DFT results

Crystal & Space group & Functional & Remark & Formation enthalpy [eV per atom] & observed \\
\hline
Ni$_{3}$Pd$_{2}$PtSi$_{3}$ & Pm, monoclinic & MACE-MPA-0 (machine-learned potential) & - & -0.57 & - \\
ZnHgCdTe$_{3}$ & P3m1, trigonal & PBE & - & -0.34 & - \\
NiVBi2O8 & Imm2 & PBE+U & - & -1.57 & - \\
Sn$_{4}$C$_{3}$Ge & P3m1, trigonal & rev-vdW-DF2 & - & 0.75 & - \\
Mn$_{2}$V$_{2}$O$_{5}$F$_{7}$ & C2, monoclinic & PBE+U & - & -2.44 & - \\
ZrHf$_{3}$S$_{6}$Se$_{2}$ & Pm, monoclinic & PET-MAD-S 1.6+D3(BJ) (machine-learned potential) & - & -1.81 & - \\
Hf2Ni2GeSi3 & Pm & SevenNet-l3i5 (machine-learned potential) & doubtful: it relaxed to a cell whose proportions differ from the given one's by over 8% & -0.44 & - \\
NiSc$_{3}$C$_{4}$ & Immm, orthorhombic & PBEsol & doubtful: it includes the strain energy of another functional's geometry & -0.51 & - \\
AlPtMo$_{6}$ & Pm$\bar{3}$, cubic & PBE & doubtful: it includes the strain energy of another functional's geometry & -0.18 & - \\
NbAlLiP$_{3}$ & Ama2, orthorhombic & PET-MAD-S 1.6 (machine-learned potential) & doubtful: it relaxed to a cell whose proportions differ from the given one's by over 8% & -0.46 & - \\
HfSiO$_{4}$ & P2, monoclinic & SCAN & doubtful: it includes the strain energy of another functional's geometry & -3.30 & HfSiO4 (I41/amd): formation enthalpy -2050 kJ/mol (powder, 298 K, drop solution calorimetry) \\
Pd$_{3}$La$_{7}$ & P6$_{3}$mc, hexagonal & LDA & doubtful: it includes the strain energy of another functional's geometry & -0.44 & - \\
NbScS$_{4}$ & I$\bar{4}$, tetragonal & MACE-MPA-0 (machine-learned potential) & - & -1.06 & - \\
MoZrN$_{2}$ & P$\bar{3}$m1, trigonal & PET-OMAD-S (machine-learned potential) & - & -1.02 & - \\
ordered Si$_{0.5}$Ge$_{0.5}$ & Pmm2, orthorhombic & rSCAN & doubtful: it includes the strain energy of another functional's geometry & 0.01 & - \\
ordered W$_{0.5}$Mo$_{0.5}$N & Cm, monoclinic & r2SCAN & - & -0.40 & - \\
3R-MoSSe & - & optB88-vdW & doubtful: it includes the strain energy of another functional's geometry & -0.85 & - \\
RbLiTaNbO6 & R3m & PBEsol & - & -2.63 & - \\
GaInO3 & R3m & SevenNet-0 (machine-learned potential) & - & -1.46 & - \\
Cd$_{4}$S$_{2}$SeTe & Pmmm, orthorhombic & PBEsol & - & -0.39 & - \\
PtFeMn & Cm, monoclinic & vdW-DF & doubtful: it includes the strain energy of another functional's geometry & -0.02 & - \\
Hg3Se2Te & P63mc & PET-OMAD-S+D3(BJ) (machine-learned potential) & - & -0.09 & - \\
ordered InP$_{0.6}$As$_{0.4}$ & R3m, rhombohedral & vdW-DF-C09 & - & -0.17 & - \\
Nb$_{4}$CN$_{3}$ & Pmm2, orthorhombic & PET-MAD-S 1.6 (machine-learned potential) & - & -1.18 & - \\
Sb2Se3 & C2/m & PBE+D3(BJ) & - & -0.24 & Sb2Se3 (Pnma): formation enthalpy -127.7 kJ/mol (298 K) \\
TaAsO & C2/m, monoclinic & PBE & doubtful: it includes the strain energy of another functional's geometry & -1.24 & - \\
B$_{4}$N$_{3}$P & Imm2, orthorhombic & LDA & doubtful: it includes the strain energy of another functional's geometry & -0.82 & - \\
Pt$_{2}$Ge & Pnma, orthorhombic & LDA & - & -0.33 & - \\
Al$_{3}$Sc$_{2}$InN$_{6}$ & Amm2, orthorhombic & r2SCAN & - & -1.29 & - \\
La2Fe3AuSi4 & P-4m2 & LDA & not the ground state & -0.67 & - \\
Co$_{6}$WNb & P$\bar{6}$m2, hexagonal & r2SCAN & doubtful: it includes the strain energy of another functional's geometry & 0.03 & - \\
WTa$_{2}$CN$_{2}$ & Pm, monoclinic & PBE & - & -0.65 & - \\